Computed values

crystal & symmetry & system & theory & bulk modulus [GPa] & observed \\
\hline
orthorhombic ZrNb3C & Pnma & - & r²SCAN & 176 & - \\
hexagonal W2Fe3Si & P63/mmc & - & r²SCAN & 237 & - \\
orthorhombic VCr2C2 & Cmcm & - & PBEsol & 316 & - \\
C40 chromium disilicide & - & - & r²SCAN & 216 & bulk modulus 172 GPa (single crystal) \\
orthorhombic TmMg7 & Cmcm & - & r²SCAN & 42 & - \\
Ti5Mn4Ag & P4/mmm & no spin & r²SCAN & 164 & - \\
tetragonal TbZrSb & I4/mmm & - & r²SCAN+rVV10 & 87 & - \\
orthorhombic trinickel bis(arsenate) (Ni3(AsO4)2) & Cmce & - & r²SCAN+U+rVV10 & 156 & - \\
orthorhombic CuIn3As2Se2 & Cmm2 & - & r²SCAN+rVV10 & 59 & - \\
Ba6Mn5O16 & Cmce & - & r²SCAN+rVV10 & 108 & - \\
monoclinic LaTh3S4 & C2/m & - & r²SCAN & 112 & - \\
trigonal FeCoSi & P-3m1 & - & r²SCAN & 245 & - \\